Computed values

Task: estimate the DFT (PBEsol) result for Ta2NbSi6(001) in C222 (19.7 Å thick film).
Answer: E_vac − EF 4.24 eV

Q: What does DFT-LDA give for LaAgAl3(100) in I4mm (13.1 Å thick film)?
A: The E_vac − EF is 4.14 eV.

Q: What does r2SCAN+rVV10 give for the (100) surface of LaNi2P2 in I4/mmm (7.9 Å film)?
A: The E_vac − EF is 3.89 eV.

Q: What does DFT-LDA give for the (10-10) surface of TiS in P63/mmc (5.5 Å film)?
A: The E_vac − EF is 4.24 eV.

Q: What does PBE+D3(BJ) give for a 2D sheet of NbWTe4 in Cm (2 layers thick)?
A: The E_vac − EF is 4.91 eV.

Q: What does DFT (PBEsol) give for the (110) surface of MnCoSn2 in Fm-3m (4.4 Å film) (remark: not the ground state)?
A: The E_vac − EF is 4.59 eV.

Task: estimate the rVV10 result for a 2D sheet of ZrSnSe4 in P2/m (2 layers thick).
Answer: E_vac − EF 5.94 eV

Q: What does DFT (PBEsol) give for the (11-20) surface of ZrTiN2 in P-6m2 (9.2 Å film)?
A: The E_vac − EF is 3.04 eV.

Q: What does DFT (PBEsol) give for TaW2(10-10) in P-3m1 (11.8 Å thick film)?
A: The E_vac − EF is 4.26 eV.

Task: estimate the DFT (PBEsol) result for a 2D sheet of ordered Hf0.5Zr0.5SnSe4 (remark: doubtful).
Answer: E_vac − EF 5.81 eV

Task: estimate the DFT (PBEsol) result for a (001) slab of Ni (thickness ~9 Å, Pd replacing the outermost Ni atoms).
Answer: E_vac − EF 5.23 eV

Q: What does r2SCAN+rVV10 give for trigonal Te(0001) in P3_121 (9.9 Å thick film)?
A: The E_vac − EF is 4.46 eV.
Experiment gives Te (P3121) a work function of 4.95 eV.

Q: What does DFT (PBEsol) give for NbW3(010) in Cmmm (6.7 Å thick film)?
A: The E_vac − EF is 4.88 eV.

Q: What does DFT (PBEsol) give for the (10-10) surface of WN in P63mc (5.0 Å film)?
A: The E_vac − EF is 5.00 eV.
In the lab, WN (phase not stated) shows a work function of 5 eV.

Q: What does DFT (PBEsol) give for PdNiSi2(100) in Pmn2_1 (6.8 Å thick film)?
A: The E_vac − EF is 4.72 eV.

Q: What does rev-vdW-DF2 give for a 2D sheet of TaSnS3Se in Pm (1L) (remark: doubtful)?
A: The E_vac − EF is 5.54 eV.

Q: What does vdW-DF2 give for SrAg2Sn2(100) in I4/mmm (6.9 Å thick film)?
A: The E_vac − EF is 3.76 eV.

Q: What does DFT (PBE) give for NbAs2(100) in C2/m (8.1 Å thick film)?
A: The E_vac − EF is 4.54 eV.

Task: estimate the DFT (PBE) result for WGeSi(100) in I4mm (9.9 Å thick film).
Answer: E_vac − EF 4.82 eV

Q: What does DFT (PBE) give for a (001) slab of Au2Al (film thickness ~9 Å)?
A: The E_vac − EF is 4.72 eV.

Q: What does DFT (PBEsol) give for VCrAs2(010) in Pmc2_1 (18.5 Å thick film)?
A: The E_vac − EF is 3.44 eV.

Task: estimate the rev-vdW-DF2 result for a 2D sheet of GeBiSbTe4 in R3m (2 layers thick) (remark: doubtful).
Answer: E_vac − EF 5.36 eV

Q: What does DFT (PBE) give for the (110) surface of Ta in Im-3m (7.0 Å film)?
A: The E_vac − EF is 4.78 eV.
Experimentally, the (110) surface of Ta (Im-3m) has a work function of 4.8 eV (single crystal, (110) face, linear temperature fit extrapolated to 0 K, thermionic emission).

Q: What does DFT (PBEsol) give for rock-salt LaAs(001) in Fm-3m (9.2 Å thick film)?
A: The E_vac − EF is 3.70 eV.